With r²SCAN+rVV10, we obtain for rubidium calcium tantalate in P4/mmm, no. 123 an atomic volume of 14.2 Å3/atom. Experiment gives RbCa2Ta3O10 (P4/mmm) a volume of 13.99 Å³/atom (diffraction).

With HSE06, we obtain for TiS3 in P21/m an atomic volume of 20.0 Å3/atom. In experiments on it, the volume is 18.12 Å³/atom (293 K, diffraction).

With r²SCAN+U, we obtain for RbKMnFe4O9 in P-1, no. 2 an atomic volume of 13.3 Å3/atom.

Calculations on MnReCl6 in R3, no. 146 with r²SCAN+U yield an atomic volume of 25.8 Å3/atom.

With PBE, we obtain for Cs5GdS4 in I-4, no. 82 an atomic volume of 43.4 Å3/atom.

Calculations on CaSO4 in Cmcm with PBE yield an atomic volume of 13.3 Å3/atom. Experimentally, it has a volume of 12.73 Å³/atom (diffraction).

Calculations on LiDyS2 in P6_3mc, no. 186 with r²SCAN yield an atomic volume of 20.6 Å3/atom.

With r²SCAN, we obtain for dihafnium sulfide in P6_3/mmc, no. 194 an atomic volume of 19.3 Å3/atom.

With r²SCAN, we obtain for KCl9 in Cmmm an atomic volume of 37.1 Å3/atom.

With r²SCAN+rVV10, we obtain for Ta2O3F4 in P2_1/m, no. 11 an atomic volume of 12.7 Å3/atom.

Calculations on KTl2MoF6 in Fm-3m, no. 225 with PBE yield an atomic volume of 19.5 Å3/atom. Experiment gives it a volume of 18.09 Å³/atom (diffraction).

With r²SCAN, we obtain for Fe3AlO6 in Pc, no. 7 an atomic volume of 10.2 Å3/atom.